Simulation summary

| compound | space group | case | theory | remark | result | experimental value |
|---|---|---|---|---|---|---|
| Nb2MoSi6 | C222 | - | PET-OMat-S (machine-learned potential) | - | E_form -0.51 eV/atom | - |
| β′-AgZn | - | - | DFT (PBE) | - | V/N 16.1 Å^3/atom | volume 15.72 Å³/atom (diffraction) |
| ordered Sc0.5In0.5N | No. 123 | neutral vacant N site (next to 4 In and 2 Sc), 32 atoms per supercell, pure elements as reference | DFT (PBEsol) | doubtful: it includes the strain energy of another functional's geometry | defect formation enthalpy ΔHf 1.76 eV | - |
| ordered InSe0.5S0.5 | No. 160 | 2D sheet, 1-layer-thick film | r2SCAN+D3(BJ) | - | effective mass of electrons 0.23 m0 | - |
| Hf5CN4 | I4/m | neutral Hf vacancy (next to 2 C and 4 N), 30-atom cell | DFT (PBE) | - | mean outward relaxation of the nearest neighbours around the defect 0.095 angstrom; maximum change in position of a host atom 0.127 angstrom | - |
| W2S3Se | Cm | sheet, 1 layer | hybrid DFT (HSE06) | - | computed Eg (direct) 2.438 eV | - |
| InC | No. 225 | - | DFT (PBEsol) | - | density of states within about 0.4 eV of the Fermi energy 0.501 states/eV per atom | - |
| PdNiSi2 | No. 25 | (110) facet, 4.6 Å thick film | DFT (PBEsol) | - | specific surface energy 1.06 J m⁻² | - |
| AuCdSb | No. 216 | (110) facet, 9.4 Å thick film | DFT-LDA | - | density of states within about 0.2 eV of the Fermi energy 0.282 states/eV per atom | - |
| SiO2 (silicon(IV) oxide) | No. 1 | neutral interstitial H atom, 24 atoms per supercell | HSE06@PBE | - | computed max. energy gap near EF 6.533 eV; computed E_LUMO − E_HOMO 6.533 eV; total spin moment per cell 1 μ_B; largest atomic spin magnetic moment 0.264 μ_B | undoped SiO2 (phase not stated): band gap 9.0 eV (indirect) |
| ordered K0.8Na0.2Cl | No. 87 | (001) facet, 6.1 Å thick film | HSE06@PBE | - | computed bandgap 6.21 eV | - |
| TaMoSe4 | No. 8 | 2D sheet, 2-layer slab | rVV10 | - | WF 5.57 eV | - |
| 1T-HfS2 | P-3m1 | sheet, 3 layers | DFT (r2SCAN) | - | conduction band minimum below the vacuum level 5.20 eV | - |
| Ni3Sn2Sb2 | No. 12 | (001) facet, 10.2 Å thick film | DFT (PBEsol) | - | WF 4.46 eV | - |
| In3Sr | No. 194 | - | DFT (PBE) | doubtful | density of states within about 0.2 eV of the Fermi energy 0.474 states/eV per atom | - |
| BeBr2 | C2/c | Sb substituting for Be, 1 in 10 | PBE+D3(BJ) | - | total spin moment per cell 1 μ_B; largest atomic spin magnetic moment 0.334 μ_B | - |
| Mg2HfSnO6 | R3 | - | DFT (PBEsol) | - | elastic stiffness c44 98.45 GPa; highest Γ-point phonon frequency of the simulation cell 720.6 cm-1; Hill-averaged Poisson ratio 0.268; longitudinal sound velocity vl (polycrystalline) 6.711 km s⁻¹; polycrystalline shear wave velocity 3.780 km s⁻¹; Debye temperature ΘD from the average sound velocity 559.1 K | - |
| GeBiSbSe4 | R3m | - | DFT-LDA | - | bulk elastic modulus 49 GPa | - |
| MnZnSe2 | No. 164 | (10-10) facet, 13.0 Å thick film | DFT (PBEsol) | - | mean NN distance 2.609 angstrom; slab thickness d between the centres of the outermost atoms 12.02 angstrom; shortest nearest-neighbor distance 2.577 angstrom | - |
| GaAlAsSb | No. 156 | - | LAK | - | computed bandgap 0.93 eV | - |
| TaVNb2O10 | No. 6 | - | TPSS | - | computed bandgap 1.63 eV | - |
| Bi3SbTe6 | No. 8 | - | PBE+D3(BJ) | - | V/N 32.9 Å^3/atom | - |
| D019 Fe3Ge | P63/mmc | (0001) surface, 6.2 Å film | DFT-LDA | - | WF 5.04 eV | - |
| Zn3SSe2 | No. 186 | - | HSEsol | - | computed max. energy gap near EF 2.291 eV; computed E_LUMO − E_HOMO 2.291 eV | - |
| In3GaAlPAs4 | No. 8 | - | vdW-DF | - | effective mass of electrons 0.04 m0 | - |
| Sr2HfZrO6 | I4/m | K substituting for Sr, 1 in 8 | DFT (PBE) | - | energy of substitution 4.22 eV | - |
| Ba4Ge2Se4Te3S | No. 6 | - | DFT (r2SCAN) | - | V/N 33.6 Å^3/atom | - |
| rock-salt indium monoantimonide | - | - | RPBE | doubtful | density of states within about 0.4 eV of the Fermi energy 0.566 states/eV per atom | - |
| ordered Hf0.25Zr0.75O2 | No. 121 | neutral vacant O site (next to 1 Hf and 1 Zr), 24 atoms per supercell, pure elements as reference | DFT-LDA | doubtful: it includes the strain energy of another functional's geometry | defect formation enthalpy ΔHf 6.62 eV | - |
| CsRbHfF6 | No. 156 | - | DFT (PBE) | - | static relative permittivity 10.8 | - |
| zinc-blende ZnO | - | - | PBE0@PBE | - | computed bandgap 3.07 eV | band gap 3.27 eV (zinc blende) |
| CdZn3S3Te | No. 156 | substitutional Cl on the Te site, on 1 of 4 sublattice sites | SevenNet-l3i5 (machine-learned potential) | - | energy of substitution -0.94 eV | - |